Mo1 W2 [#139], (001) surface, 14.2 Å thick film
functional: PBEsol
work function φ: 4.21 eV

Nb1 Se6 Sn2 [#12], ultrathin sheet, 1-layer slab
functional: PBE+D3(BJ)
work function φ: 5.40 eV

ZrMo2N3 [Cmc21], (010) surface, 15.0 Å film
functional: PBEsol
work function φ: 4.09 eV

C1 N1 Nb2 [#187], (112̄0) surface, 8.9 Å thick film
functional: PBE
work function φ: 3.95 eV

gray antimony (Sb), (0001) surface, 11.1 Å thick film
functional: PBE
work function φ: 4.40 eV
experiment: Sb (rhombohedral, R-3m): work function 4.55 eV

CsCl-type LaHg [#221], (110) surface, 8.3 Å thick film
functional: PBE
work function φ: 3.17 eV

HfTaNbC3 [Imm2], (010) surface, 6.7 Å film
functional: PBE
work function φ: 3.46 eV

Al1 Cu1, thin film exposing the (101̄0) face, ~7 Å thick ({211} of the parent cubic lattice), outermost Cu replaced by Ni
functional: PBEsol
work function φ: 4.37 eV

orthorhombic TNSe, ultrathin sheet, 1-layer slab
functional: PBE+D3(BJ)
work function φ: 4.91 eV

N2 Ta1 W1 [#156], (112̄0) surface, 7.7 Å thick film
functional: PBE
work function φ: 3.67 eV

Fe1 Ni1 [#12], (100) surface, 12.3 Å thick film
functional: PBE
work function φ: 4.87 eV

Hf1 S2 Se2 Sn1 [#6], ultrathin sheet, 2L
functional: PBE
remark: doubtful
work function φ: 6.02 eV

AlB2-type ScB2 [P6/mmm], (11-20) surface, 10.9 Å film
functional: PBEsol
work function φ: 3.74 eV
experiment: work function 5 eV (single crystal, (11-20) face, synchrotron X-ray photoemission)

Cr1 Na1 Se2 [#166], (112̄0) surface, 7.4 Å thick film
functional: LDA
work function φ: 4.27 eV

Au1 Pd1 Sn8 [#21], (010) surface, 5.8 Å thick film
functional: PBEsol
work function φ: 4.17 eV

ε-Cu₃Sn [#59], (100) surface, 8.5 Å thick film
functional: PBEsol
work function φ: 4.67 eV

Fe1 Mn1 P2 Te6 [#146], ultrathin sheet, 2L
functional: LDA
work function φ: 4.83 eV

copper [#225], (001) surface, 14.3 Å thick film
functional: r²SCAN+rVV10
work function φ: 4.62 eV
experiment: work function 4.59 eV (fcc, single crystal, (001) face)

B11 ZrAg, (001) surface, 13.1 Å thick film
functional: LDA
work function φ: 4.17 eV

D023-ZrGa₃, (100) surface, 10.0 Å thick film
functional: PBE
work function φ: 4.00 eV

petříčekite (copper diselenide), (100) surface, 15.0 Å thick film
functional: PBEsol
work function φ: 5.04 eV

hexagonal tantalum disilicide, (0001) surface, 6.6 Å thick film
functional: r²SCAN
work function φ: 4.21 eV
experiment: TaSi2 (P6222): work function 4.71 eV (298 K)

Hf1 Ta1 [#166], (112̄0) surface, 10.6 Å thick film
functional: PBE
work function φ: 2.97 eV

Ge1 Sb2 Se2 Te2 [#160], ultrathin sheet, 1-layer slab
functional: LDA+SOC
remark: doubtful
work function φ: 4.62 eV

InZrCN [P4/mmm], (110) surface, 9.3 Å film
functional: LDA
work function φ: 3.91 eV

ScVB2 [Pmn21], (100) surface, 4.6 Å film
functional: PBEsol
work function φ: 3.57 eV

Mo1 Ta1 W1 [#42], (100) surface, 6.4 Å thick film
functional: revPBE
work function φ: 3.33 eV

L12 TiCo₃, (111) surface, 6.1 Å thick film
functional: PBEsol
work function φ: 4.94 eV

Li4 N2 Sr1 [#141], (110) surface, 4.0 Å thick film
functional: WC
work function φ: 2.38 eV

C1 O1 Zr2 [#123], (110) surface, 4.6 Å thick film
functional: PBE
work function φ: 2.55 eV

orthorhombic nickel monogermanide [#62], (010) surface, 3.5 Å thick film
functional: LDA
work function φ: 4.74 eV

Au1 Ti1, thin film exposing the (110) face, film thickness ~7 Å
functional: PBEsol
work function φ: 4.14 eV